intermetallic CuNi2Co3 [P4/mmm] was studied in OFR2, where its magnetic moment equals 1.10 Bohr magnetons per atom. Mo2N (molybdenum nitride) [Pnnm] was studied in HISS+SOC, where its calculated energy gap equals 0.00 eV. When Mo2N (phase not stated) is measured, the band gap is 0 eV (a metal, no gap). Within HSE06 hybrid DFT, ScPd2Cu [P4/mmm] (remark: doubtful: it includes the strain energy of another functional's geometry) is found to have an E_form of -0.84 eV per atom. RuPt2 [P-3m1] was studied in HSE06 hybrid DFT, where its DOS within ~0.2 eV of EF equals 0.941 states/eV per atom and its mean magnitude of the group velocity on the Fermi surface equals 5.143 10⁵ m/s. Within PET-OMat-S (machine-learned potential), intermetallic La2Cu2Sn [Immm] is found to have a cell volume per atom of 23.9 Å³/atom. Within r2SCAN meta-GGA, AgCu2PS4 [Pmn21] (under biaxial strain of +1.6% in the (001) plane, other dimensions fixed) is found to have a mean distance to the closest neighbouring atom of 2.200 Å, a d_min(P–first shell) of 2.088 Å and a maximum distance from P to its first-shell neighbors of 2.097 Å. Within DFT-LDA, Cd6Se2TeS3 [P1] is found to have a me* of 0.06 m_e. PbO (lead oxide) [I4/m] was studied in r2SCAN+rVV10, where its cell volume per atom equals 22.4 Å³/atom. Experimentally, PbO (P4/nmm) has a volume of 19.83 Å³/atom (295 K, diffraction). AgInSeTe [R3m] was studied in PET-OMat-S (machine-learned potential), where its bulk modulus equals 34 GPa. ZrMo2O8 [Pmn21] (-0.8% biaxial strain in the (001) plane) was studied in DFT (PBEsol), where its static relative permittivity equals 12.4. InBPSb [R3m] (-1% [0001] uniaxial strain) was studied in DFT (PBEsol), where its strain-induced change in total energy equals 1.238 meV atom⁻¹ and its uniaxial stress (+ tensile, − compressive) equals -1.725 GPa. Within PBEsol+DMFT, half-Heusler TaCoSn [F-43m] is found to have a largest persistent d-electron local moment in the paramagnet of 0.000 μ_B and a max. d-shell μ_inst of 1.379 μ_B. Within GFN1-xTB (tight binding), Al3PAs2 [Imm2] is found to have a modulus of rigidity (Hill average) of 31.75 GPa, an E_VRH of 82.49 GPa, a ν (Hill average) of 0.299, a Vickers hardness (empirical model) of 4.794 GPa, a polycrystalline longitudinal elastic wave velocity vl of 5.733 km s⁻¹ and a transverse acoustic velocity vT in polycrystalline form of 3.070 km s⁻¹. NiCoS2 (nickel cobalt sulfide) [R-3m] was studied in AM05, where its DOS within ~0.2 eV of EF equals 0.820 states/eV per atom, its mean magnitude of the group velocity on the Fermi surface equals 2.124 10⁵ m/s, its spin polarisation near the Fermi level equals -39.23 % and its maximum site-projected spin moment equals 0.543 μ_B. Fe2Co3Ge (iron cobalt germanide) [P-3m1] (-2% [0001] uniaxial strain) was studied in WC, where its magnetic moment equals 1.64 Bohr magnetons per atom. Within r2SCAN+rVV10, MgZn4S5 [I-4m2] is found to have a directionally averaged hole effective mass (harmonic mean) of 0.487 m_e. Within DFT (PBEsol), intermetallic Nb3W5 [Im-3m] is found to have a lowest optical phonon frequency at Γ (imaginary shown as negative) of 143.7 cm⁻¹. NaHg2GaTe4 (sodium mercury gallium telluride) [I-42m] was studied in r2SCAN meta-GGA, where its cell volume per atom equals 34.9 Å³/atom. InAl4PAs4 [Cm] was studied in DFT (PBEsol), where its cell volume per atom equals 23.3 Å³/atom. CsScTe2 (cesium scandium telluride) [R-3m] was studied in DFT (PBEsol), where its me* equals 0.49 m_e. Within HSE06 hybrid DFT, intermetallic V4PdZn [P4/mmm] is found to have an E_form of -0.10 eV per atom. rhombohedral BiFeO3 was studied in PBEsol0 (remark: without LO-TO splitting), where its highest optical phonon frequency at Γ equals 693 cm⁻¹. Experiment gives it a highest zone-centre phonon of 598.84 cm⁻¹ (R3c, E mode, highest Raman-active mode). K2CuF2Br2 [C2/m] was studied in HISS (remark: doubtful), where its directionally averaged hole effective mass (harmonic mean) equals 1.172 m_e. Within r2SCAN meta-GGA, CoRu7 [Fm-3m] is found to have a cell volume per atom of 13.2 Å³/atom. VFeP (vanadium iron phosphide) [P63/mmc] was studied in r2SCAN meta-GGA (remark: without LO-TO splitting), where its highest optical phonon frequency at Γ equals 395 cm⁻¹. Ti4NiAg [Cmmm] was studied in HSE06 hybrid DFT, where its cell volume per atom equals 15.8 Å³/atom. Within DFT (PBEsol), ScIn2AlN4 [Cmmm] is found to have a me* of 0.16 m_e. Within HSE06 hybrid DFT, intermetallic VWCuPt [Pmmm] is found to have a calculated energy gap of 0.00 eV. SrCaPb2TeS3 [Pm] was studied in DFT (PBEsol), where its E_form equals -1.23 eV per atom. Ga2AlB2N5 [Imm2] was studied in DFT-LDA (remark: doubtful), where its directionally averaged hole effective mass (harmonic mean) equals 0.792 m_e. Within rVV10, Hf2PtSe3Te3 [Cm] (uniaxially strained by -3% along [010], zero transverse strain) (remark: without LO-TO splitting) is found to have a highest optical phonon frequency at Γ of 210 cm⁻¹. Within DFT (PBEsol), Hf2Zr2CN3 [Pmmm] is found to have a lowest optical phonon frequency at Γ (imaginary shown as negative) of 103.7 cm⁻¹, an EPC constant λ of 0.560 and an electronic mean free path at T = 300 K of 7.327 nm.